First-principles data

Compound, Space group, Case, experiment, Method, Remark, Result
hexagonal Nb₂ZnC, P6₃/mmc, +2% biaxial strain in the (10-10) plane, -, r²SCAN+rVV10, -, N(E) within ~0.2 eV of E_F 0.315 states/eV per atom; E(ε) − E(0) 10.26 meV per atom; average in-plane stress (tensile positive) 5.852 GPa
Cd3SnSe2Te2, Fmm2, -, -, MGGAC, -, N(E) within ~0.2 eV of E_F 0.110 states/eV per atom
rhombohedral V₂W₃, R-3m, -, -, DFT (LDA), -, N(E) within ~0.2 eV of E_F 0.543 states/eV per atom
MnSeTe, P3m1, -, -, optB88-vdW, -, N(E) within ~0.2 eV of E_F 0.502 states/eV per atom; average band velocity magnitude at E_F 3.602 10⁵ m/s; spin polarization around the Fermi energy 20.38 %; largest single-site spin moment (m_max) 3.151 Bohr magnetons
orthorhombic CaAg₄P₂, Cmmm, at 2.5 GPa, -, DFT-PBEsol, -, N(E) within ~0.2 eV of E_F 0.242 states/eV per atom
tetragonal Hf₂NbZn, P4/mmm, -, -, DFT-r2SCAN, -, "N(E) within ~0.2 eV of E_F 1.091 states/eV per atom; average band velocity magnitude at E_F 3.637 10⁵ m/s; intraband plasma frequency ω_p (isotropic average) 5.077 eV; intraband plasma frequency ω_p (E ∥ ab) 5.691 eV; product of resistivity and electron mean free path, averaged over directions 8.791 10⁻¹⁶ Ω m²; in-plane ρλ product 7.030 10⁻¹⁶ Ω m²"
tetragonal HfPtGe₂, P4/nmm, on the lattice of HfCoGe2, -, DFT-PBEsol, -, N(E) within ~0.2 eV of E_F 0.394 states/eV per atom
VTaCSe2, P3m1, -, -, OFR2, -, N(E) within ~0.2 eV of E_F 0.232 states/eV per atom
tetragonal FeIr₂Cd₃, P4/mmm, on the lattice of FeIr2Al3, -, BEEF-vdW, -, N(E) within ~0.2 eV of E_F 0.583 states/eV per atom; spin polarization around the Fermi energy -52.92 %; largest single-site spin moment (m_max) 2.266 Bohr magnetons
L21 ScCo₂Sn, -, +1.5% biaxial strain in the (001) plane, "unstrained ScCo2Sn (Fm-3m): ordered moment 0.55 μB (for Co, magnetization at 5 K)", r²SCAN+rVV10, -, N(E) within ~0.2 eV of E_F 0.476 states/eV per atom; average band velocity magnitude at E_F 3.939 10⁵ m/s; spin polarization around the Fermi energy 12.94 %; largest single-site spin moment (m_max) 0.912 Bohr magnetons; E(ε) − E(0) 5.344 meV per atom; average in-plane stress (tensile positive) 3.704 GPa
monoclinic Cu₂Ag₅, C2/m, on the lattice of Pt2Ag5, -, r²SCAN+rVV10, -, N(E) within ~0.2 eV of E_F 0.270 states/eV per atom
TaNbTi2C2, P3m1, -, -, r²SCAN-L, -, N(E) within ~0.2 eV of E_F 0.970 states/eV per atom
Ta2Mo3Ni, R-3m, on the lattice of Ta2V3Ni, -, DFT-HSE06, -, N(E) within ~0.2 eV of E_F 0.861 states/eV per atom
tetragonal BaZn₂GeAs, I4mm, -, -, DFT (LDA), -, N(E) within ~0.2 eV of E_F 0.351 states/eV per atom
tetragonal CaMgZn₂Cd, I-4m2, -, -, rVV10, -, N(E) within ~0.2 eV of E_F 0.517 states/eV per atom
trigonal Hf₂ZrSe₂Te₄, P3m1, -0.8% uniaxial strain along [11-20], -, HSE06+D3(BJ), -, N(E) within ~0.2 eV of E_F 0.140 states/eV per atom; E(ε) − E(0) 0.542 meV per atom; stress along the uniaxial loading direction (positive for tension) -0.653 GPa
trigonal Hf₃C₂N, P-3m1, -, -, DFT (LDA), -, N(E) within ~0.2 eV of E_F 0.161 states/eV per atom
tetragonal InGa₂Bi₃, I-4m2, on the lattice of InGa2Sb3, -, DFT-r2SCAN, -, N(E) within ~0.2 eV of E_F 0.041 states/eV per atom
trigonal Zr₄Ge₂CN, P-3m1, on the lattice of Zr4Sn2CN, -, OFR2, -, N(E) within ~0.2 eV of E_F 0.396 states/eV per atom
tetragonal Mn₂B (dimanganese boride), I4/mcm, +1% biaxial strain in the (100) plane, -, DFT-HSE06, -, N(E) within ~0.2 eV of E_F 0.482 states/eV per atom; E(ε) − E(0) 3.334 meV per atom; average in-plane stress (tensile positive) 6.275 GPa
hexagonal Ti₃RhAl₃Sn₂, P-62m, -, -, DFT-HSE06, -, N(E) within ~0.2 eV of E_F 0.827 states/eV per atom
trigonal TiMoTaSe₆, P3m1, -, -, DFT-r2SCAN, -, N(E) within ~0.2 eV of E_F 0.447 states/eV per atom
orthorhombic ordered Ta₀.₅Nb₀.₅P, Pmm2, -1.5% biaxial strain in the (010) plane, -, DFT-HSE06, -, N(E) within ~0.2 eV of E_F 0.075 states/eV per atom; E(ε) − E(0) 8.177 meV per atom; average in-plane stress (tensile positive) -5.726 GPa
tetragonal Pb₄HgTeSe₄, I4/m, -, -, DFT-r2SCAN, -, N(E) within ~0.2 eV of E_F 0.125 states/eV per atom
tetragonal TiRhAl₂, I4/mmm, at 4.5 GPa, -, HISS, -, N(E) within ~0.2 eV of E_F 0.418 states/eV per atom; spin polarization around the Fermi energy 83.30 %; largest single-site spin moment (m_max) 0.986 Bohr magnetons
Rh2CuGa, Fm-3m, -, -, rSCAN, -, N(E) within ~0.2 eV of E_F 0.897 states/eV per atom; average band velocity magnitude at E_F 3.853 10⁵ m/s
orthorhombic BaSnZnSb₂, Cmc2₁, -, -, optB88-vdW, -, N(E) within ~0.2 eV of E_F 0.143 states/eV per atom
hexagonal Mg₆PtIn₂, P-62m, -, -, DFT-HSE06, doubtful, N(E) within ~0.2 eV of E_F 0.279 states/eV per atom
tetragonal Au₃InBi₂, I4/mmm, -, -, HSE12s, doubtful, N(E) within ~0.2 eV of E_F 0.367 states/eV per atom
Mn2CoSn, F-43m, -, -, WC, -, N(E) within ~0.2 eV of E_F 1.370 states/eV per atom; average band velocity magnitude at E_F 2.070 10⁵ m/s; spin polarization around the Fermi energy -59.37 %; largest single-site spin moment (m_max) 3.134 Bohr magnetons
tetragonal Mn₄RhAu₃, I4/mmm, -, -, DFT-r2SCAN, not the ground state; doubtful: it relaxed to a cell whose proportions differ from the given one's by over 8%, N(E) within ~0.2 eV of E_F 0.389 states/eV per atom; spin polarization around the Fermi energy -17.26 %; G_H 33.65 GPa; Young's modulus (Voigt–Reuss–Hill average) 93.02 GPa; C11 157.0 GPa; C12 104.5 GPa
NbNiPt, C2/c, -, -, DFT-r2SCAN, -, N(E) within ~0.2 eV of E_F 0.680 states/eV per atom